DFT results

| Compound | Symmetry | System | Functional | Remark | Result | experiment |
|---|---|---|---|---|---|---|
| Rb$_2$LiCrI$_6$ | P$\bar{3}$m1, #164 | ε$_{biax}$ = -2.25% in the (0001) plane, all other strains zero | AM05 | - | maximum local spin moment 2.976 μ_B | - |
| VO2 | Fmm2 | - | HSE06+D3(BJ) | - | maximum local spin moment 0.821 μ_B | - |
| NbCu$_3$ | Pm$\bar{3}$m, #221 | - | GGA-PBEsol | doubtful | maximum local spin moment 0.447 μ_B | - |
| NiRuF6 | P312 | -1% uniaxial strain along [1-100] | HSE06 | - | maximum local spin moment 1.803 μ_B | - |
| Y$_3$Ni$_2$MnAl$_3$ | P$\bar{6}$2m, #189 | spin spiral with a rotation angle of 120° | GGA-PBEsol | - | maximum local spin moment 2.542 μ_B | - |
| Fe$_9$Al$_3$O$_2$ | P$\bar{3}$m1, #164 | - | HSE06 | - | maximum local spin moment 2.761 μ_B | - |
| monoclinic FeNbO$_4$ | P2/c, #13 | - | HSE06 | - | maximum local spin moment 4.236 μ_B | - |
| CrGa2O8Te | Cmmm | (001) plane strained biaxially by +2.4% | PBEsol+U | - | maximum local spin moment 2.073 μ_B | - |
| TlCrO$_2$Cl$_2$ | Pmm2, #25 | FM | SCAN+rVV10 | - | maximum local spin moment 2.871 μ_B | - |
| CsVCl3 | P63/mmc | +1% biaxial strain in the (0001) plane | HSE06 | doubtful: the run may have ended in a false, metastable or unconverged electronic or spin state | maximum local spin moment 2.094 μ_B | unstrained CsVCl3 (P63/mmc): ordered moment = 1.97 μB (for V, neutron diffraction) |
| Y$_6$IrO$_{12}$ | R$\bar{3}$, #148 | uniaxially strained by +4.5% along [0001] | HSE06 | - | maximum local spin moment 1.760 μ_B | - |
| KMnCl$_3$ | Pm$\bar{3}$m, #221 | - | DD-r²SCANH | - | maximum local spin moment 4.585 μ_B | KMnCl3 (β, Pnma): ordered moment = 3.78 μB (for Mn, spiral magnetic structure) |
| Mn$_2$InTaO$_6$ | R3, #146 | - | r²SCAN | doubtful: differences from other cells or methods may come from unequal k-meshes, smearings or other settings | maximum local spin moment 4.310 μ_B | - |
| RbCuMnTe2 | I-4m2 | +2.4% uniaxial strain along [001] | LDA | - | maximum local spin moment 4.008 μ_B | - |
| GdAlH$_6$ | R$\bar{3}$m, #166 | - | sX-LDA | - | maximum local spin moment 6.885 μ_B | - |
| GdCuSTe | R$\bar{3}$m, #166 | - | HSE06 | - | maximum local spin moment 6.870 μ_B | - |
| CoP2O6 | P-31m | on the lattice of CoAs2O6 | LAK | - | maximum local spin moment 2.771 μ_B | - |
| CrTi$_2$Te$_4$ | C2/m, #12 | ↑↑↓ spin order | GGA-PBEsol | - | maximum local spin moment 2.851 μ_B; energy relative to the ferromagnetically initialized state 32.82 meV per Cr atom; average DOS within approximately ±0.4 eV of the Fermi level 0.752 states/eV per atom; spin polarization P close to the Fermi level 4.91 % | - |
| C14H24CoN2O15As4 | C2/c | on the lattice of C14H24CoN2O15P4 | optB88-vdW+U | - | maximum local spin moment 2.765 μ_B | - |
| ZnCdMnNbO$_6$ | P1, #1 | FM | HSE06 | - | maximum local spin moment 3.750 μ_B | - |
| VMo$_3$SSe$_7$ | P3m1, #156 | - | LDA | - | maximum local spin moment 0.773 μ_B | - |
| BaNi$_4$InO$_7$ | F$\bar{4}$3m, #216 | ferromagnetic alignment | GGA-PBEsol | - | maximum local spin moment 1.595 μ_B; average DOS within approximately ±0.4 eV of the Fermi level 0.700 states/eV per atom; spin polarization P close to the Fermi level -63.35 % | - |
| BaSrZrMnO$_6$ | F$\bar{4}$3m, #216 | ↑↑↓ spin order | r²SCAN | - | maximum local spin moment 2.487 μ_B; energy difference ΔE with respect to the FM-initialised solution -16.16 meV per Mn atom | - |
| Fe2P2O7 | C2/m | +0.5% uniaxial strain along [010] | TASK | - | maximum local spin moment 3.761 μ_B | - |
| Cs$_2$MnF$_6$ | P$\bar{3}$m1, #164 | ε$_{biax}$ = +2% in the (0001) plane, all other strains zero | r²SCAN | - | maximum local spin moment 2.786 μ_B | - |
| CrOF$_2$ | C2/c, #15 | - | r²SCAN | - | maximum local spin moment 2.221 μ_B | - |
| CdCl2-type CoCl$_2$ | R$\bar{3}$m, #166 | - | MS2 | - | maximum local spin moment 2.544 μ_B | ordered moment = 3 μB (for Co, neutron diffraction) |
| spinel Ni$_2$GeO$_4$ | - | under an applied pressure of 2.5 GPa | r²SCAN | - | maximum local spin moment 1.656 μ_B; median of the optical transition energies 7.950 eV | Ni2GeO4 (cubic, Fd-3m) at ambient pressure: ordered moment = 2.2 μB (for Ni, 4.2 K) |
| Rb$_2$NaFeBr$_6$ | Fm$\bar{3}$m, #225 | - | PBEsol+SOC | not the ground state | maximum local spin moment 3.762 μ_B; maximum absolute m$_{orb}$ over all atomic sites 0.066 μ_B | - |
| Mg$_2$VO$_3$ | Immm, #71 | uniaxially strained by -1% along [010] | GGA-PBEsol | - | maximum local spin moment 2.291 μ_B; elastic strain energy 1.033 meV/atom; stress along the uniaxial loading direction (positive for tension) -3.425 GPa | - |
| Cs$_2$NaMnH$_6$ | P$\bar{3}$m1, #164 | under biaxial strain of +1.5% in the (0001) plane | mBJ | - | maximum local spin moment 1.839 μ_B | - |
| Hg2Mn3Se4Te | Imm2 | - | HSE06 | - | maximum local spin moment 4.557 μ_B | - |